Simulation summary

Al2B4N3Sb3 [Amm2] by r2SCAN+rVV10 -> density of states within about 0.4 eV of the Fermi level 0.182 states/eV per atom
WSSe, 2D sheet, +1.6% in-plane biaxial strain by DFT-r2SCAN (remark: without LO-TO splitting) -> top optical phonon 412 cm⁻¹
SiO2 [P6222], applied [0001]–[11-20] shear of +3.6% by DFT-PBEsol -> mean electron mass 0.52 electron masses [measured: SiO2 (amorphous): electron mass = 0.5 m_e (film, tunnelling effective mass, thermally grown thin oxide, Fowler-Nordheim tunnelling)]
ordered CoNiSi0.5Ge1.5 [Pm], -0.8% (001) biaxial strain by DFT-PBEsol -> longest distance from Co to its first shell of neighbours 2.861 Å, strain normal to the (001) plane 0.859 %
NiAs-type AlP [P63/mmc] by GFN1-xTB (tight binding) -> volume 18 Å³ per atom
Fe2Au3C [P4332] by DFT-PBE -> net moment 0.9 μB per atom
BaSr2Hf3O9 [P-3m1] by DFT-PBE -> hole mass (harmonic mean over directions) 1.195 m_e
Cs2TeCl3I3 [R3m] by DFT (LDA) (remark: doubtful) -> hole mass (harmonic mean over directions) 1.214 m_e
MgCd4S5 [I-4m2] by PET-OMat-S (machine-learned potential) -> lowest optical phonon at the zone centre (negative if imaginary) 43.45 cm⁻¹
MoSSe [P-6m2], P-6m2 site ordering, fraction of unlike pairs = 5% by PBE+D3(BJ) -> density 6.202 g/cm³, mean distance to the nearest neighbour 2.454 Å, lattice constant a 3.211 Å, lattice constant c 24.82 Å
FePtGa2 [P4/mmm] by DFT-PBE -> volume 14 Å³ per atom
MgAu3 [P63/mmc] by DFT-PBE -> calculated band gap 0.0 eV
K5LiSe3 [P-62m] by PET-OMat-S (machine-learned potential) -> energy of formation -1.0 eV per atom
SnO [Pmn21], -3% (010) biaxial strain by rVV10 -> mean electron mass 0.31 electron masses
fct CoPt by DFT-PBEsol -> density of states within about 0.2 eV of the Fermi level 1.167 states/eV per atom, mean Fermi velocity 3.736 10⁵ m/s, spin polarisation near the Fermi level -64.63 %, largest spin moment on one atom 1.939 μB [measured: ordered moment = 1.7 μB (for Co, on a powder)]
Ba2PCl [R-3m] by DFT-PBEsol -> lattice constant a 4.588 Å, lattice constant c 22.33 Å, density 4.174 g/cm³, mean distance to the nearest neighbour 3.189 Å, shortest distance from Ba to its first shell of neighbours 3.137 Å, longest distance from Ba to its first shell of neighbours 3.344 Å [measured: a = 4.631, c = 22.71 Å (diffraction), density = 4.01 g/cm³ (anti-α-NaFeO2 type)]